MACE-MPA-0 (machine-learned potential) predicts that cubic AuSn2 (No. 225) (on the lattice of AuIn2) has a bulk modulus of 92 GPa.
MACE-MPA-0 (machine-learned potential) gives YInSiGeO7 (P1) a bulk modulus of 126 GPa.
GFN1-xTB (tight binding) gives trigonal Mo4S6SeTe (No. 156) (remark: doubtful: it relaxed to a cell whose proportions differ from the given one's by over 8%) a bulk modulus of 55 GPa.
MACE-MPA-0 (machine-learned potential) predicts that tetragonal GaInN2 (No. 115) has a bulk modulus of 121 GPa.
PET-OMat-S (machine-learned potential) predicts that TiCoNi2Si8 (Cmmm) has a bulk modulus of 132 GPa.
PET-MAD-S 1.6 (machine-learned potential) gives monoclinic AlGa4PSb4 (No. 8) a bulk modulus of 53 GPa.
DFT (PBE) gives HfGeO4 (Cmmm) a bulk modulus of 208 GPa. In the lab, HfGeO4 (I41/a) shows a bulk modulus of 242 GPa.
PET-MAD-S 1.6 (machine-learned potential) gives monoclinic Mo3N4Zr (No. 10) a bulk modulus of 278 GPa.
PBE+D3(BJ) gives monoclinic In2SSe (No. 11) a bulk modulus of 33 GPa.
DFT (PBEsol) predicts that tetragonal H2LiNa (No. 123) has a bulk modulus of 30 GPa.
MACE-MPA-0+D3(BJ) (machine-learned potential) gives cubic BaO6SbTa (No. 216) a bulk modulus of 174 GPa.
GFN1-xTB (tight binding) gives orthorhombic As2Ga5P3 (No. 44) a bulk modulus of 64 GPa.
PET-OMat-S (machine-learned potential) gives trigonal MoN2Ta (No. 164) a bulk modulus of 340 GPa.
MACE-MPA-0 (machine-learned potential) gives orthorhombic Hf3N5V2 (No. 71) a bulk modulus of 226 GPa.
DFT (PBE) predicts that trigonal CaO2STi (No. 156) has a bulk modulus of 112 GPa.
PET-OMAD-S (machine-learned potential) predicts that trigonal Cd2SeTe (No. 156) has a bulk modulus of 44 GPa.
PET-OMat-S (machine-learned potential) gives cubic Ni2PbZn (No. 225) (on the lattice of Ni2ZnGe) a bulk modulus of 284 GPa.
MACE-MPA-0 (machine-learned potential) predicts that TaVO4 (P21/c) has a bulk modulus of 202 GPa.
PET-MAD-S 1.6 (machine-learned potential) gives rhombohedral NbRu11 (No. 155) a bulk modulus of 248 GPa.
Stillinger-Weber (force field) gives wurtzite ZnS (P63mc) (started as wurtzite) a bulk modulus of 80 GPa. Measurements on ZnS (P63mc) find a bulk modulus of 76 GPa (single crystal).
MS2 predicts that Nb (Im-3m) has a bulk modulus of 182 GPa. In experiments on Nb (Im-3m), the bulk modulus is 170.2 GPa (298 K, isothermal).
SevenNet-0 (machine-learned potential) gives hexagonal Se2TaZr (No. 187) a bulk modulus of 80 GPa.
MACE-MPA-0 (machine-learned potential) predicts that NbTaCSi (R3m) has a bulk modulus of 176 GPa.
DFT-LDA predicts that CsCl-type ITl has a bulk modulus of 28 GPa. Experimentally, ITl (Cmcm) has a bulk modulus of 17.1 GPa.